At the revPBE level, cubic perovskite ScLaO3 (#221) (in the unit cell of ScInO3) shows a theoretical Eg of 2.9 eV. In experiments on unstrained ScLaO3 (Pnma), the band gap is 6.0 eV (onset of optical conductivity).

According to DFT (PBE), calcite LuBO3 (R-3c) has a theoretical Eg of 5.1 eV.

At the DFT (PBE) level, ordered Ga0.5Al0.5N (#8) (under biaxial strain of -3.6% in the (100) plane, other dimensions fixed) shows a theoretical Eg of 3.2 eV.

At the HSE06@PBE level, AlCl2 (aluminum dichloride) (#52) (in the unit cell of GaCl2) shows a theoretical Eg of 4.1 eV.

According to DFT (r2SCAN), GeF2 (P212121) (+4.5% uniaxial strain along [001]) has a theoretical Eg of 4.5 eV.

According to GW (G₀W₀@PBE), indium gallium aluminum arsenide (InGaAlAs3) (#8) has a theoretical Eg of 1.3 eV.

At the DFT (PBE) level, Zr2SiGeO8 (Pmmm) shows a theoretical Eg of 1.3 eV.

According to DFT (PBEsol), ZnSnO3 (zinc metastannate) (#155) has a theoretical Eg of 1.1 eV. In the lab, ZnSnO3 (R-3) shows an optical gap of 3.7 eV (at an unstated temperature, by optical absorption).

According to PBE0@PBE, AuBr (gold(I) bromide) (#138) (uniaxial strain ∥ [100]: -4.5%) has a theoretical Eg of 3.1 eV.

At the B3LYP level, ordered SrZr0.5Ti0.5O3 (#99) shows a theoretical Eg of 4.3 eV.

According to r2SCAN+rVV10, TiNiAl4 intermetallic (#38) ([100], [001] shear strain component = +1.5%) has a theoretical Eg of 0.0 eV.

According to GW (G₀W₀@PBE), ZrO2 (P42/nmc) (-1.5% biaxial strain in the (001) plane, other dimensions held) has a theoretical Eg of 5.6 eV. Measurements on unstrained ZrO2 (tetragonal, P42/nmc) find a band gap of 5.8 eV.

At the HSE06@PBE level, SnCdO2 (Aem2) (on the lattice of SnGeO2) shows a theoretical Eg of 1.3 eV.

According to GLLB-SC, ordered Si0.5Ge0.5O2 (#65) has a theoretical Eg of 5.4 eV.

At the PBE0@PBE level, vacancy-ordered double perovskite cesium hafnium iodide (under biaxial strain of +3% in the (110) plane, other dimensions fixed) shows a theoretical Eg of 4.0 eV.

At the LAK level, Zr3Ti3In2C2 (P4mm) shows a theoretical Eg of 0.0 eV.